L12 TaRh3: calculated and measured properties

Volume. Calculations give 15.41 Å³/atom with BLYP, 14.21 Å³/atom with SCAN, 14.42 Å³/atom with r²SCAN, 14.27 Å³/atom with PBE0, 14.29 Å³/atom with MS1, 14.46 Å³/atom with optB86b-vdW, 14.9 Å³/atom with BEEF-vdW, 14.72 Å³/atom with optB88-vdW, 14.86 Å³/atom with MACE-MPA-0 (a learned potential that was trained on PBE), at its own relaxed structure and not DFT's, 13.86 Å³/atom with sX-LDA, 14.12 Å³/atom with HISS, 13.99 Å³/atom with LDA, 14.22 Å³/atom with PBEsol and 13.75 Å³/atom with HSE06+D3. Experiment gives 14.38 Å³/atom (diffraction).

Lattice constant a. Calculations give 3.95 Å with BLYP, 3.864 Å with r²SCAN, 3.848 Å with revTPSS, 3.848 Å with r2SCAN+D3, 3.82 Å with LDA, 3.85 Å with PBE0, 3.889 Å with r2SCAN-L, 3.846 Å with PBEsol, 3.903 Å with B3LYP, 3.891 Å with optB88-vdW, 3.917 Å with LAK, 3.892 Å with PBE, 3.852 Å with r2SCAN+rVV10 and 3.844 Å with HSE06. Experiment gives 3.86 Å (diffraction).

Melting point. Calculations give 2426 K with PBEsol. Measurements give 2125 °C, or 2398 K (congruent).